Simulation summary

We ran r²SCAN+U+rVV10 on Cl4CsMn (C2/m) and found that its CBM effective mass is 13.00 mₑ.
When Na2LiBiI6 (R3) is calculated with r²SCAN+rVV10, the formation energy from the elements is -1.05 eV/atom.
We ran r²SCAN on Zn7In (Fm-3m) and found that its imaginary part of the interband dielectric function at 3 eV is 10 and its imaginary part of the interband dielectric function at 5 eV is 1.2.
When C11H16N2O6Zn (P1) is calculated with r²SCAN+rVV10, the distance to the convex hull is 128 meV atom⁻¹, the E_coh is 4.68 eV/atom and the ρ is 1.81 g/cm^3.
We ran r²SCAN on tetragonal red lead and found that its average volume of lead atoms by Bader partitioning is 23.4 Å³ and its average volume of oxygen atoms by Bader partitioning is 15.3 Å³.
When LaF3 (P63/mmc) is measured, the volume is 13.70 Å³/atom (diffraction). We ran r²SCAN on lanthanum fluoride (P6_3/mmc) and found that its atomic volume is 13.8 Å³ per atom.
We ran r²SCAN on BiMgO3 (R3) and found that its average volume of bismuth atoms by Bader partitioning is 15.1 Å³, its average volume of magnesium atoms by Bader partitioning is 5.0 Å³ and its average volume of oxygen atoms by Bader partitioning is 14.3 Å³.
We ran HSE06 on CsAuP2S7 (C2/c) and found that its theoretical E_g (direct) is 2.48 eV, its theoretical energy gap including spin-orbit interaction is 2.44 eV and its theoretical spin-orbit-corrected direct band-gap energy is 2.50 eV.
When As2La2O2PdTi (P-4m2) is calculated with r²SCAN, the O 2p electron count per atom (filled states) is 4.7 and the barycentre of the filled part of the O 2p band referenced to the valence band edge E_v is -4.13 eV.
We ran r²SCAN on Al4InNi5 (P4/mmm) and found that its V_zz at the In nucleus is -3.69 ×10²¹ V/m², its quadrupole asymmetry parameter for indium is 0.00, its abs(C_Q) for In is 68.9 MHz and its highest In NQR frequency is 11.5 MHz.
When Cl4I2Tl2W (C2/m) is calculated with HSE06, the theoretical E_g (direct) is 1.35 eV.
When Ga3NbZn3 (R-3m) is calculated with r²SCAN, the unscreened Drude ħω_p is 5.66 eV, the minimum Drude plasma frequency over polarization directions is 4.92 eV, the energy of the lowest plasmon mode is 14.31 eV, the fraction of incident sunlight absorbed by an opaque specimen is 46 %, the visible light transmission (VLT) through a 10 nm film is 29 % and the width of the energy range where the principal components of Re ε differ in sign is 0.00 eV.
When Au5Mg6Pt (Immm) is calculated with r²SCAN, the volume-normalised absorption cross-section of a small spherical particle in water over 400–700 nm is 10 μm²/μm³ and the volume-normalised absorption cross-section of a small spherical particle in water over 700–1350 nm is 2.3 μm²/μm³.
When AsRaS3 (P2_1/c) is calculated with r²SCAN+rVV10, the theoretical E_g (direct) is 2.63 eV and the theoretical energy gap including spin-orbit interaction is 2.61 eV.
We ran r²SCAN+rVV10 on BrCl5Cs6 (C2/m) and found that its ΔE(VB1–VB2) is 0.00 eV.
When AgNbO3 (R3c) is calculated with r²SCAN, the electron effective mass for density of states calculations is 5.8 mₑ, the effective conduction band density of states (300 K) is 3.5e+20 cm^-3, the energy difference between the first and second conduction bands is 0.00 eV, the hole eff. mass is 2.9 mₑ, the hole DOS effective mass is 8.5 mₑ and the effective density of states for holes at T = 300 K is 6.2e+20 cm^-3.
We ran r²SCAN on Sr2GeO4 (P21/m) and found that its electron effective mass m_e* along the b direction is 0.41 mₑ, its electron effective mass in a direction tilted 8 degrees from the a axis is 0.45 mₑ and its m_e* at 8° from the ab-plane normal is 0.47 mₑ.
When Pd6PtGe (Cmmm) is calculated with r²SCAN, the mean Bader effective charge Q_B of Pd is -0.05 e, the mean Bader effective charge Q_B of Pt is -0.26 e and the mean Bader effective charge Q_B of Ge is 0.55 e.
We ran r²SCAN on Nb5Ta (Cmmm) and found that its wavelength at the reflectance minimum is 600 nm and its reflectance at the dip is 50 %.
We ran r²SCAN+rVV10 shifted to the HSE06 gap on AcK2NpSe4 (P2/m) and found that its theoretical energy difference ΔE (absorption onset minus band gap) is 0.03 eV, its direct optical absorption onset E_onset at 10 μm⁻¹ is 2.81 eV, its 589 nm absorption coefficient due to k-conserving transitions is 1.2 per μm and its theoretical maximum power conversion efficiency of a 0.5 μm thick solar cell from direct absorption is 20.0 %.
We ran r²SCAN+U on Cu2Fe3O24P6Ti (P1) and found that its formation energy from the elements is -2.16 eV/atom.
We ran r²SCAN on B19′ CuZr and found that its atomic volume is 17.4 Å³ per atom.
When vanadium(III) oxyfluoride (Pmn2_1) is calculated with r²SCAN+U, the mean Bader effective charge Q_B of V is 2.00 e, the mean Bader effective charge Q_B of O is -1.21 e and the mean Bader effective charge Q_B of F is -0.79 e.
We ran r²SCAN on AlB2CoFe (Amm2) and found that its shear modulus μ is 135 GPa, its modulus of elasticity is 336 GPa, its lateral contraction ratio ν is 0.24, its ρ is 6.06 g/cm^3, its bulk modulus of elasticity is 216 GPa and its universal anisotropy is 0.19.
When CsCaTaS4 (P21/m) is calculated with r²SCAN+rVV10, the Cs 5p electron count per atom (filled states) is 6.0, the barycentre of the filled part of the Cs 5p band referenced to the valence band edge E_v is -7.27 eV, the Ta 5d electron count per atom (filled states) is 3.7, the S 3p electron count per atom (filled states) is 4.8 and the barycentre of the filled part of the S 3p band referenced to the valence band edge E_v is -1.63 eV.
When orthorhombic lanthanum cuprate is calculated with r²SCAN, the electron effective mass for density of states calculations is 3.8 mₑ, the effective conduction band density of states (300 K) is 1.9e+20 cm^-3, the energy separation to the next conduction band of the same spin is 2.55 eV, the hole eff. mass is 1.0 mₑ, the hole DOS effective mass is 3.1 mₑ and the effective density of states for holes at T = 300 K is 1.4e+20 cm^-3.
When Hf3N2Zr (C2/m) is calculated with r²SCAN, the optical reflectivity R at 450 nm is 42 %, the optical reflectivity R at 550 nm is 45 %, the optical reflectivity R at 633 nm is 44 % and the optical reflectivity R at 650 nm is 44 %.
We ran r²SCAN+U on Mg2InWO6 (P1) and found that its bandgap pressure coefficient α_P is 0.6 meV/GPa, its theoretical dE_g/d ln V is -0.11 eV, its theoretical hydrostatic deformation potential of the lowest direct gap (dE/d ln V) is 0.23 eV, its relative change in magnetic moment per unit volumetric strain, (dM/M)/(dV/V) is 0.14 and its bulk modulus of elasticity is 167 GPa.
When MnO7P2Zn (P-1) is calculated with r²SCAN+U, the stiffness coefficient c11 is 170 GPa, the stiffness coefficient c12 is 129 GPa, the stiffness coefficient c13 is 92.3 GPa, the stiffness coefficient c22 is 231 GPa, the stiffness coefficient c23 is 83.3 GPa and the stiffness coefficient c33 is 185 GPa.
When PbCl6F2 (P-1) is calculated with r²SCAN+rVV10, the theoretical E_g (direct) is 1.38 eV and the theoretical energy gap including spin-orbit interaction is 1.00 eV.
We ran r²SCAN on In2RhY6 (P-62m) and found that its stiffness coefficient c11 is 87.8 GPa, its stiffness coefficient c12 is 41.5 GPa, its stiffness coefficient c13 is 44.6 GPa, its stiffness coefficient c33 is 84.7 GPa and its stiffness coefficient c44 is 31.4 GPa.
We ran r²SCAN on Cu15GeZn4 (P4/mmm) and found that its V_zz at the Ge nucleus is 0.70 ×10²¹ V/m², its quadrupole asymmetry parameter for germanium is 0.00, its abs(C_Q) for Ge is 3.30 MHz and its highest Ge NQR frequency is 0.550 MHz.